Simulation summary

Compound & Symmetry & Case & Method & Remark & Result & experiment \\
\hline
dissociation step *CH$_2$C → *CH$_2$ + *C on the (10$\bar{1}$5) facet of Ru & - & - & harmonic transition-state theory on RPBE//rev-vdW-DF2 & - & log10(k$_f$/s⁻¹) at 200 °C 0.1; log10(k$_f$/s⁻¹) at 300 °C 2.4; log10(k$_f$/s⁻¹) at 400 °C 4.0; base-10 logarithm of the per-site reverse rate constant in s⁻¹ at 300 °C and unit coverages 3.7 & - \\
pristine W(110) & - & reaction MoO2Cl2 → MoO2Cl* + Cl* at a full inhibitor layer of dichlorodimethylsilane (bound by SiMe2Cl2 → SiC2H6* + 2 Cl*; 2.0 per nm²), A = 1.48 nm² per cell & r²SCAN+rVV10 & the inhibitors move aside, over an unknown barrier & net Bader charge of the reacting Mo atom at the TS 1.54 e; net Bader charge of the reacting Cl atom at the TS -0.61 e & - \\
Rh & Fm-3m & free-standing 0.76 nm thick (100) film, 4 atomic layers, with 6.9 N atoms/nm² adsorbed in an ordered layer on the top face, 300 K, current along [011] & RPBE on rescaled r²SCAN geometries & not checked against measurements; for the clean film: functionals differ widely on its moments & G$_{bal}$/G$_{bal}$,clean along the same crystal direction 0.618 & - \\
hydroxylated α-cristobalite SiO$_2$(101) (single silanols, 4.9 OH/nm²) & - & band of the bend of OH bonded to Si (the 3rd highest in wavenumber of 3 such; one mode per cell) at the reacting site after the step O-H* + Mo(NtBu)2(NMe2)2 → O-Mo(NtBu)2(NMe2)* + HNMe2, in-plane cell area of 1.6 nm² & rev-vdW-DF2 & not checked against measurements; the product may have lower forms; less sure, as it couples to atoms that were held & integrated IR absorption intensity per cell, polarised along the surface normal 26 km/mol & - \\
rock salt Al0.83Sc0.17N with Y on 8.33% of the cation sites & - & stress-free, one quasi-random Al36Sc8Y4N48 cell & r²SCAN+rVV10 & - & mean net Bader charge of Al 2.52 e; mean net Bader charge of Sc 1.89 e; mean net Bader charge of Y 1.97 e; mean net Bader charge of N -2.37 e & - \\
Mg segregated at the Σ9 (221)[1$\bar{1}$0] symmetric tilt grain boundary in bcc Mo & - & area per solute atom of 0.89 nm² & RPBE & only its sign in r2SCAN was checked against measurements & Rice-Wang ΔW$_{sep}$ per solute, no solute migration to a better surface site after cleavage (< 0 embrittling) -0.46 eV & - \\
(CH3)2AlCl adsorbed on Si(100)-(2×1) with each dimer atom bonded to a single H & - & molecular adsorption, coverage 0.85 nm⁻² & RPA@PBEsol//r²SCAN+rVV10 & not checked against measurements; counts from the monomer, though the vapour can be largely dimers & ΔE$_{ads}$ (negative means binding) -0.46 eV & - \\
the aqueous cleavage of the Hf-N bond of Hf(OH)3-NH2 (a cluster model of the oxidised surface of a nitride of Hf) by HF2⁻ & - & 3 further explicit waters, etchant at 1 mol/L, a path on which the metal first binds the new group & B3LYP-D4/C-PCM & this method missed its lab check; the metal has fewer neighbors than in many solids, so may react far more easily than its film; the metal may hold too few waters; ωB97M-V's barriers on metals are below measured ones & Gibbs free energy rise ΔG (25 °C, between the two barrier-defining points of ωB97M-V) 50.8 kJ/mol & - \\
fluorinated monoclinic HfO2(-111), with 18.3 F per nm² & - & reaction Hf* + 4 F* + 2 pyridine(g) → Hf vacancy + HfF4(py)2(g) (py = pyridine) at a top Hf atom (originally bonded to already come out onto the surface, 6.3 Å from its site, and has 6 F), in a rebuilt form of the surface, 1.31 nm² cell & ωB97M-V//r²SCAN+rVV10 & not checked against measurements; the surface has many rebuilt forms, and lower ones may exist; the surface is metastable, as it has a lower form & energy of the overall reaction per atom removed 0.66 eV & - \\
the gas-phase ion-pair formation e⁻ + GeMe3(OiPr) → GeMe2(OiPr)⁺ + CH3⁻ + e⁻ & - & - & PBE0-D3(BJ)//ωB97X-D3(BJ) & not checked against measurements & minimum energy thermochemically required for the reaction at 0 K 9.55 eV & - \\
TiIrGe & Pnma & axes b < a < c & r²SCAN & - & length of lattice vector a 6.292 Å; b-axis lattice constant 3.944 Å; lattice parameter c 7.364 Å & a = 6.267, b = 3.944, c = 7.362 Å (polycrystal, 295 K, powder XRD, on the paper's own axes) \\
isolated neutral N–Si atom pair & - & lowest-energy electronic solution found, classical scattering integral over the repulsive part of the pair potential, energy as E$_{CM}$ & scalar-relativistic MP2 & not checked against measurements; the basis may hold a barely bound electron too tightly & momentum-transfer cross section at 3000 eV 0.156 Å² & - \\